According to MACE-MPA-0 (machine-learned potential), the Sc-Zr-Co compound Sc₂ZrCo₃ (space group P4/mmm, no. 123) has a Hill shear modulus of 55.31 GPa, a Young's modulus (Voigt–Reuss–Hill average) of 143.9 GPa, a C11 of 218.1 GPa, a C12 of 76.27 GPa, a C13 of 70.45 GPa and a C33 of 211.8 GPa. According to PBEsol, the (100) surface of BaFeRhAs2 (space group I-4m2) (4.0 Å film) has a surface energy of 1.13 J m⁻². At the r²SCAN+rVV10 level, Cr replacing vanadium in V-Ag-Ga compound VAgGa (space group P4/nmm, no. 129) (1-in-8 replacement) shows a N(E) within ~0.4 eV of EF of 0.445 states/eV per atom. According to PBEsol, Fe substituting for Pd (site 3 of 3) in Y3Pd2Cu (space group P-3m1) (1 in 12) has a N(E) within ~0.4 eV of EF of 0.698 states/eV per atom, a spin polarization near the Fermi level of -2.67 %, a net spin magnetisation per cell of 0.526 Bohr magnetons and a highest spin magnetic moment among all atomic sites of 0.796 Bohr magnetons. According to HSE06, the (010) surface of In5N2As2Sb (space group Cm) (4.0 Å film) has a theoretical electronic band gap of 2.18 eV. According to PET-MAD-S 1.6 (machine-learned potential), Zn₄Hg₈Se₆Te₃S₃ (space group Cm, no. 8) has a B0 of 45 GPa. According to HSE06, the (101) surface of Nb5W4Mo (space group P4/mmm) (12.6 Å film) (remark: doubtful: it includes the strain energy of another functional's geometry) has a surface energy of 3.43 J m⁻². According to HSE06, the Mo-Rh-Co-Ni compound Mo₄Rh₈CoNi₃ (space group Cm, no. 8) (remark: doubtful: it includes the strain energy of another functional's geometry) has an E_form of -0.20 eV per atom. At the PBE0 level, Si replacing N in magnesium hafnium nitride (MgHfN₂) (space group R-3m, no. 166) (1-in-14 replacement) (remark: doubtful: a hybrid seldom loses a moment, so this one has probably kept a false state from its start) shows a theoretical widest DOS gap near the Fermi level EF of 0.867 eV, a theoretical ε(lowest unoccupied) − ε(highest occupied) of 0.000 eV, a net spin magnetisation per cell of 0.000 Bohr magnetons and a highest spin magnetic moment among all atomic sites of 0.000 Bohr magnetons. According to PBE0, B replacing Ge (5-fold site) in CaGe₂O₅ (space group Pbam, no. 55) (1-in-8 replacement) (remark: doubtful) has a theoretical widest DOS gap near the Fermi level EF of 2.818 eV. According to PBEsol, the (100) facet of Mn-Co compound Mn₃Co (space group I4/mmm, no. 139) (film thickness 5.2 Å) (remark: doubtful) has a N(E) within ~0.2 eV of EF of 1.260 states/eV per atom, a spin polarization near the Fermi level of 2.07 % and a highest spin magnetic moment among all atomic sites of 3.235 Bohr magnetons. At the r²SCAN level, the neutral Sn vacancy in lanthanum tin oxide (La₅Sn₂O₁₂) (space group C2/m, no. 12) (38-atom simulation cell) shows a N(E) within ~0.4 eV of EF of 0.854 states/eV per atom. According to MACE-MPA-0 (machine-learned potential), CaRhPtGa2 (space group P4/nmm) has a lowest optical-branch frequency at the BZ center (negative for an imaginary mode) of 41.62 cm-1. According to HSE06, neutral Al on the Si site in cobalt aluminum silicide (CoAl₆Si₂) (space group P31m, no. 157) (27-site supercell, all Δμ = 0 relative to the elemental phases) (remark: doubtful: it includes the strain energy of another functional's geometry) has a defect formation enthalpy ΔHf of 0.42 eV. According to LDA, Ru substituting for Sn in L12 Ni3Sn (space group Pm-3m) (1 in 8) has a N(E) within ~0.4 eV of EF of 0.864 states/eV per atom, a net spin magnetisation per cell of 0.000 Bohr magnetons and a highest spin magnetic moment among all atomic sites of 0.000 Bohr magnetons. At the r²SCAN+D3(BJ)-ATM level, vanadium replacing Y in fergusonite NbYO₄ (space group C2/c, no. 15) (1-in-8 replacement) shows a theoretical widest DOS gap near the Fermi level EF of 1.617 eV and a theoretical ε(lowest unoccupied) − ε(highest occupied) of 1.617 eV. In the lab, undoped NbYO4 (C2/c) shows a band gap of 4.4 eV (transmittance). According to r²SCAN, the neutral O vacancy (site 1 of 3) in huntite-type Al₃DyB₄O₁₂ (40-site supercell, all Δμ = 0 relative to the elemental phases) has a defect formation enthalpy ΔHf of 7.09 eV. At the PBEsol level, N substituting for As in NiAs-type AlAs (space group P63/mmc) (1 in 24) shows a substitutional energy of 0.02 eV. At the EV93 level, lanthanum cobalt aluminum oxide (La₂CoAlO₆) (space group R-3, no. 148) shows a theoretical minimum direct band gap of 1.133 eV. According to PBEsol, tantalum tungsten nitride (TaW₄N₅) (space group Cm, no. 8) has a N(E) within ~0.4 eV of EF of 0.447 states/eV per atom. According to r²SCAN, the (110) facet of scandium platinum silicide (ScPt₂Si) (space group Cmcm, no. 63) (film thickness 3.4 Å) has a surface energy of 1.62 J m⁻². According to PBEsol, Cu2In2Te3S (space group C2) has an atomic volume of 27.1 Å3/atom. According to MS1, NbRb₃SeSTe₂ (space group Cm, no. 8) has a directionally averaged hole effective mass (harmonic mean) of 1.095 m₀ and an excess enthalpy over a mechanical mixture of Fmm2 Rb₃NbSe₂Te₂ and Fmm2 Rb₃NbS₂Te₂ of -0.843 meV per atom. According to r²SCAN, beryllium silver tin selenide (BeAg₂SnSe₄) (space group I-4, no. 82) has a directionally averaged hole effective mass (harmonic mean) of 0.347 m₀.